{"formula": "MoRu4Ni3", "sg": "Pmm2, No. 25", "xc": "PET-OMat-S (machine-learned potential)", "shear modulus (Hill average) [GPa]": 97.58, "Young's modulus (Hill average) [GPa]": 258.9, "Poisson's ratio (Hill average)": 0.327, "longitudinal speed of sound in a polycrystal [km/s]": 5.922, "transverse speed of sound in a polycrystal [km/s]": 3.005, "elastic Debye temperature [K]": 426.6}
{"formula": "V5Ir4Pt", "sg": "P4/mmm", "xc": "SevenNet-l3i5 (machine-learned potential)", "lowest optical phonon at the zone centre (negative if imaginary) [cm⁻¹]": 42.76}
{"formula": "HfAuIn", "sg": "F-43m, No. 216", "case": "Cd incorporated on the Au sublattice (Cd_Au), site fraction 1/16", "xc": "GGA-PBEsol", "remark": "doubtful", "substitution energy [eV]": 2.1}
{"formula": "V3MnGa2C2", "sg": "P3m1", "xc": "SevenNet-l3i5 (machine-learned potential)", "bulk modulus [GPa]": 160}
{"formula": "CuAlSSe (010)", "sg": "Cc, No. 9", "case": "film 15.3 angstroms in thickness", "xc": "r²SCAN", "calculated band gap [eV]": 1.8}
{"formula": "NbMo2Se6", "sg": "Cm, No. 8", "case": "isolated sheet, thickness of 2 layers", "xc": "r2SCAN+D3(BJ)", "density of states within about 0.2 eV of the Fermi level [states/eV per atom]": 0.440}
{"formula": "SrAlSiH (11-20)", "sg": "P3m1, No. 156", "case": "film 8.4 angstroms in thickness", "xc": "HSEsol", "calculated band gap [eV]": 1.1, "experiment": "bulk SrAlSiH (P3m1): optical gap = 0.63 eV (at an unstated temperature, by optical absorption)"}
{"formula": "TlF", "sg": "Pmmn", "xc": "HSE", "energy of formation [eV per atom]": -1.8, "experiment": "TlF (Pbcm): formation enthalpy = -325 kJ/mol (298 K)"}
{"formula": "cubic MgZrF6", "case": "Ta incorporated on the Zr sublattice (Ta_Zr), site fraction 1/4", "xc": "r²SCAN", "net spin moment of the cell [μB]": 1}
{"formula": "YRuAl11", "sg": "P-1", "case": "neutral Al vacancy (next to 8 Al and 2 Ru), 26-atom cell", "xc": "GGA-PBEsol", "density of states within about 0.4 eV of the Fermi level [states/eV per atom]": 0.399}
{"formula": "thortveitite-type Y2Si2O7", "case": "Na incorporated on the Y sublattice (Na_Y), site fraction 1/6", "xc": "GGA-PBEsol", "calculated widest gap near the Fermi level [eV]": 4.827, "calculated gap between filled and empty levels [eV]": 0.000}
{"formula": "Rb2PbZnF6", "sg": "Fm-3m, No. 225", "xc": "TASK", "calculated widest gap near the Fermi level [eV]": 5.957, "calculated gap between filled and empty levels [eV]": 5.957}
{"formula": "CoGa2 (001)", "sg": "Cmcm, No. 63", "case": "film 17.2 angstroms in thickness", "xc": "HISS", "density of states within about 0.2 eV of the Fermi level [states/eV per atom]": 0.256}
{"formula": "BaYMn4P4", "sg": "P4/mmm, No. 123", "case": "Se incorporated on the P sublattice (Se_P) (4-fold site), site fraction 1/16", "xc": "HSE", "remark": "doubtful: it includes the strain energy of another functional's geometry", "substitution energy [eV]": -1.2}
{"formula": "PtCu2Al2 (11-20)", "sg": "P3m1, No. 156", "case": "film 4.1 angstroms in thickness", "xc": "r²SCAN", "surface energy [J/m²]": 1.4}
{"formula": "SnHg3S4", "sg": "I-42m, No. 121", "xc": "HSE", "calculated band gap [eV]": 1.2}
{"formula": "Ag3Sn (0001)", "sg": "P63/mmc, No. 194", "case": "film 9.5 angstroms in thickness", "xc": "r²SCAN", "surface energy [J/m²]": 0.7}
{"formula": "famatinite Cu3SbS4", "case": "vanadium incorporated on the Sb sublattice, site fraction 1/4", "xc": "r²SCAN", "lattice constant a [Å]": 5.339, "lattice constant c [Å]": 10.61, "mean distance from the doped site to its 4 nearest neighbours [Å]": 2.209, "change in volume per atom [%]": -2.347}
{"formula": "IrAsTe", "sg": "Pca21", "case": "(010) surface, 12.3 Å film", "xc": "rev-vdW-DF2", "remark": "doubtful: it includes the strain energy of another functional's geometry", "surface energy [J/m²]": 1.1}
{"formula": "Ti2Pd2In (100)", "sg": "P4/mbm, No. 127", "case": "film 11.0 angstroms in thickness", "xc": "DFT-LDA", "calculated band gap [eV]": 0.0}
{"formula": "SrO2", "sg": "Cmcm, No. 63", "xc": "optB88-vdW", "calculated widest gap near the Fermi level [eV]": 2.438, "calculated gap between filled and empty levels [eV]": 2.438}
{"formula": "Ga2GeBi", "sg": "I-42d", "case": "neutral Ar interstitial, 32-atom cell", "xc": "GGA-PBEsol", "largest shift of a host atom [Å]": 2.309}
{"formula": "Y5Ru2Ga", "sg": "Fmmm, No. 69", "xc": "GGA-PBEsol", "density of states within about 0.4 eV of the Fermi level [states/eV per atom]": 0.781}
{"formula": "Mg6S5Se (010)", "sg": "C2/m, No. 12", "case": "film 16.6 angstroms in thickness", "xc": "HSE", "mean distance to the nearest neighbour [Å]": 2.527, "distance between the film's outermost nuclei [Å]": 14.96, "shortest distance between two atoms [Å]": 2.445}
{"formula": "Ag2CuIn4 (001)", "sg": "C2/m, No. 12", "case": "film 16.2 angstroms in thickness", "xc": "r2SCAN+rVV10+SOC", "remark": "doubtful: it includes the strain energy of another functional's geometry", "surface energy [J/m²]": 0.9}
{"formula": "HfTa2SnSe8", "sg": "P2/m, No. 10", "case": "isolated sheet, thickness 1 layer", "xc": "MS1", "remark": "doubtful: it includes the strain energy of another functional's geometry", "energy of formation [eV per atom]": -0.8}
{"formula": "TaCo8", "sg": "I4/mmm, No. 139", "case": "neutral vacant Co site (Va_Co) (next to 10 Co and 2 Ta), 27-atom supercell, Ta-rich conditions", "xc": "BEEF-vdW", "remark": "doubtful: it includes the strain energy of another functional's geometry", "defect formation energy [eV]": 1.6}
{"formula": "Ca2Pt3PdSi4", "sg": "C222, No. 21", "case": "Ge incorporated on the Si sublattice (Ge_Si) (site 2 of 3), site fraction 1/12", "xc": "r²SCAN", "lattice constant a [Å]": 5.930, "lattice constant b [Å]": 5.949, "lattice constant c [Å]": 9.911, "mean distance from the doped site to its 4 nearest neighbours [Å]": 2.504, "change in volume per atom [%]": 0.675}
{"formula": "Cs4Sb2O5", "sg": "Cm", "case": "neutral O vacancy (3-fold site), 44-atom cell, from the pure elements", "xc": "MACE-MPA-0 (machine-learned potential)", "defect formation energy [eV]": 3.5}
{"formula": "TaCo4Ga3", "sg": "I4/mmm", "case": "(100) surface, 6.1 Å film", "xc": "GGA-PBEsol", "surface energy [J/m²]": 1.9}
{"formula": "GdP5", "sg": "P21/m", "case": "(001) surface, 5.2 Å film", "xc": "HSE", "remark": "doubtful: the cells may differ in a second way, such as a distortion that only some of them made, so their differences needn't come from the stated change", "work function [eV]": 4.9}
{"formula": "CdGa5Al5O16", "sg": "Cm, No. 8", "case": "Ge incorporated on the Ga sublattice (Ge_Ga) (site 3 of 4), site fraction 1/5", "xc": "r²SCAN", "remark": "doubtful: the moment doesn't fit the electron count, so bands are partly filled on this k-mesh", "net spin moment of the cell [μB]": 0.875, "largest spin moment on one atom [μB]": 0.205}